Computed values

compound, symmetry, case, method, remark, result, measured
CrV2MoO6, #146, -, HSE06, doubtful, maximum site-projected spin moment 2.658 μ_B, -
ordered Hg0.2Mg0.8S, #82, -, HSE06+BSE, -, reflectivity at 589 nm 17.32 %; index of refraction n for 589 nm light 2.426, -
Zr2OsCo, R-3m, -3% biaxial strain in the (110) plane, PBEsol, not the ground state, volume 16 Å³ per atom, -
PbSn2Se2Te, #156, -, PET-OMAD-S (machine-learned potential), -, enthalpy of formation -0.4 eV/atom, -
Sr2SeI2, #166, keeping the Sr2TeI2 lattice, PBEsol+D3(BJ), -, Voigt–Reuss–Hill shear modulus 8.63 GPa; E_Hill 20.82 GPa; C11 33.98 GPa; C12 5.73 GPa; C13 5.06 GPa, -
ordered Sn0.5Ge0.5Sc2Se4, #160, -, LDA, -, direction-averaged hole mass mh (harmonic mean) 0.788 m0, -
CaIn2Bi, #123, -, PBEsol, -, enthalpy of formation -0.4 eV/atom, -
ordered Sc0.375Ga0.125Al0.5N, #8, biaxially strained by +2% in the (010) plane, PBEsol, -, effective mass of electrons 0.33 m0, -
Rb2GeCl4, C2/m, -, RS-DDH, -, "theoretical direct gap Eg,dir 5.075 eV", -
SnPbGe2, Pmc21, -, r2SCAN, -, volume 30 Å³ per atom, -
CoNi2Cu2, #44, -, MACE-MPA-0 (machine-learned potential), -, enthalpy of formation 0.1 eV/atom, -
FrMnSb, #129, -, PBEsol, without LO-TO splitting, maximum zone-center phonon frequency (no LO-TO splitting) 192 cm^-1, -
ordered Ba0.5Sr0.5NiSn, #8, biaxially strained by -0.75% in the (001) plane, PBEsol, -, volume 25 Å³ per atom, -
BaSrNi2Zn2Ge4, C222, at 8 GPa, r2SCAN+SOC, -, DOS within ~0.2 eV of EF 0.447 states/eV per atom, -
Hf2FePtSb2, #122, biaxially strained by -1.2% in the (001) plane, HSE06, -, theoretical band-gap energy 1.7 eV, -
BaAgN, C2/c, -, PET-OMat-S (machine-learned potential), -, lowest optical-branch frequency at the BZ center (negative for an imaginary mode) -53.02 cm^-1, -
Ti2FePd9, #123, strained +3% in shear between [001] and [100], r2SCAN, -, net spin moment 0.4 Bohr magnetons per atom, -
Co3Ni3In2, R3m, -, BEEF-vdW, -, enthalpy of formation 0.1 eV/atom, -
CsCdBiBr6, #149, -, r2SCAN, -, C33 11.71 GPa; C44 5.16 GPa; Poisson's ratio (Hill) 0.344; longitudinal wave velocity of the polycrystalline aggregate 2.101 km s⁻¹; aggregate shear-wave velocity VS 1.023 km s⁻¹; θD^el 98.54 K, -
TiCoPtAl, #119, -, rev-vdW-DF2, doubtful: it includes the strain energy of another functional's geometry, enthalpy of formation -0.8 eV/atom, -
Ti6O, #163, biaxially strained by -1% in the (0001) plane, SevenNet-0 (machine-learned potential), -, volume 15 Å³ per atom, unstrained Ti6O (P-31c): volume 15.49 Å³/atom (diffraction)
HfSnO4, P-4m2, at 6 GPa, HSE06, -, theoretical band-gap energy 3.4 eV, -
Mg6S5Se, #12, -, HSE06, -, θD^el 538.1 K, -
Ba2TiO3F2, P4/nmm, -, SevenNet-l3i5 (machine-learned potential), -, enthalpy of formation -3.3 eV/atom, -